Simulation summary

Task: estimate the r²SCAN+rVV10 result for YCrO4 (space group I41/amd).
Answer: cell length a 7.088 Å and lattice parameter c 6.233 Å
Experimentally, YCrO4 (I41/amd) has a = 7.089, c = 6.281 Å (zircon, 300 K, powder XRD).

Q: What does PBE0 give for CsLu7S11 (space group Cmce, orthorhombic)?
A: The cell length a is 15.378 Å, the b-axis length is 13.421 Å and the lattice parameter c is 18.861 Å.
Experimentally, it has a = 15.228, b = 13.357, c = 18.777 Å (293 K, diffraction, on the paper's own axes).

Task: estimate the DFT-PBE result for LaV2Al20 (space group Fd-3m).
Answer: cell length a 14.596 Å
Experiment gives it a = 14.623 Å (293 K, diffraction).

Q: What does PBE+D3 give for La4Cu6MnS10 (space group P-1) (remark: D3 may have made this false)?
A: The cell length a is 6.460 Å, the b-axis length is 7.246 Å, the lattice parameter c is 8.738 Å, the α is 83.30 deg, the lattice parameter β is 74.32 deg and the γ is 89.89 deg.

Task: estimate the r²SCAN0 result for L12 Mn3Ir.
Answer: cell length a 3.925 Å
As measured, Mn3Ir (Pm-3m) has a = 3.794 Å (γ', ordered Cu3Au type).

Task: estimate the r²SCAN+D3 result for Hf2Au (space group I4/mmm, tetragonal).
Answer: cell length a 3.213 Å and lattice parameter c 11.635 Å
In the lab, it shows a = 3.231, c = 11.606 Å (C11b).

Q: What does DFT-PBEsol give for molybdenum tribromide (space group Pmmn, orthorhombic)?
A: The cell length a is 5.994 Å, the b-axis length is 11.719 Å and the lattice parameter c is 6.791 Å.
Experimentally, MoBr3 (Pmmn) has a = 6.06, b = 11.423, c = 6.595 Å (diffraction, on the paper's own axes).

Task: estimate the DFT-PBEsol result for NbRh3 (space group Pm-3m, cubic).
Answer: cell length a 3.845 Å
In the lab, it shows a = 3.857 Å (diffraction).

Task: estimate the r²SCAN+D3 result for Ag2In2GeSe6 (space group Cc, monoclinic).
Answer: cell length a 12.760 Å, b-axis length 7.517 Å, lattice parameter c 12.710 Å and lattice parameter β 109.65 deg
Measurements on Ag2In2GeSe6 (Cc) find a = 12.692, b = 7.492, c = 12.644 Å (on the paper's own axes).

Q: What does DFT-PBE give for tetragonal CsAuI3 perovskite?
A: The cell length a is 8.461 Å and the lattice parameter c is 12.514 Å.
Experiment gives it a = 8.285, c = 12.085 Å (tetragonal distorted perovskite, single crystal, 298 K, single-crystal X-ray diffraction).

Q: What does optB86b-vdW give for c-boron nitride?
A: The cell length a is 3.622 Å.
In the lab, BN (F-43m) shows a = 3.62 Å (zincblende, 298 K).

Q: What does DFT-r2SCAN give for potassium disilicate (space group Cc, monoclinic)?
A: The cell length a is 16.445 Å, the b-axis length is 11.258 Å, the lattice parameter c is 9.958 Å and the lattice parameter β is 116.19 deg.

Q: What does DFT-PBEsol give for sulvanite Cu3NbSe4 (space group P-43m)?
A: The cell length a is 5.590 Å.
As measured, it has a = 5.655 Å (powder XRD).

Task: estimate the r²SCANh result for Fe2CoGa (space group F-43m).
Answer: cell length a 5.766 Å

Task: estimate the BEEF-vdW result for Th2Se5 (space group Pbcn, orthorhombic).
Answer: cell length a 8.073 Å, b-axis length 10.803 Å and lattice parameter c 8.077 Å
Experiment gives it a = 7.922, b = 10.716, c = 7.938 Å (diffraction, on the paper's own axes).

Q: What does LAK give for Heusler Pd2HfGa?
A: The cell length a is 6.470 Å.

Q: What does PBE0 give for Pb2MnO4 (space group P-421c, tetragonal)?
A: The cell length a is 12.923 Å and the lattice parameter c is 5.114 Å.
In the lab, it shows a = 12.773, c = 5.142 Å (diffraction).

Task: estimate the DFT-r2SCAN result for PdSn2 (space group I41/acd, tetragonal).
Answer: cell length a 6.531 Å and lattice parameter c 24.566 Å
Experimentally, it has a = 6.49, c = 24.39 Å (low-temperature, tI48).

Task: estimate the rev-vdW-DF2 result for Fe4O5 (space group Cmcm, orthorhombic).
Answer: cell length a 2.805 Å, b-axis length 9.886 Å and lattice parameter c 12.596 Å
As measured, it has a = 2.892, b = 9.798, c = 12.583 Å (Fe4O5-I, CaFe3O5-type orthorhombic, single crystal, 293 K, single-crystal XRD, on the paper's own axes).

Q: What does DFT-r2SCAN give for Ba2V4Te3O18 (space group C2/c, monoclinic)?
A: The cell length a is 19.878 Å, the b-axis length is 5.671 Å, the lattice parameter c is 14.826 Å and the lattice parameter β is 99.14 deg.

Task: estimate the SCAN result for defect chalcopyrite mercury thiogallate (space group I-4, tetragonal).
Answer: cell length a 5.554 Å and lattice parameter c 10.279 Å
Measurements on it find a = 5.49 Å.

Q: What does r²SCAN+D3 give for Co2MnSn (space group Fm-3m)?
A: The cell length a is 5.922 Å.
Measurements on it find a = 6 Å (L2_1 full Heusler).

Task: estimate the SCAN result for Ti2Ga (space group P63/mmc, hexagonal).
Answer: cell length a 4.513 Å and lattice parameter c 5.425 Å
Experiment gives it a = 4.514 Å (B8_2 (Ni2In type)).

Task: estimate the optB88-vdW result for Ni2TiAl (space group Fm-3m).
Answer: cell length a 5.885 Å
Experiment gives it a = 5.87 Å (Cu2AlMn type (L21)).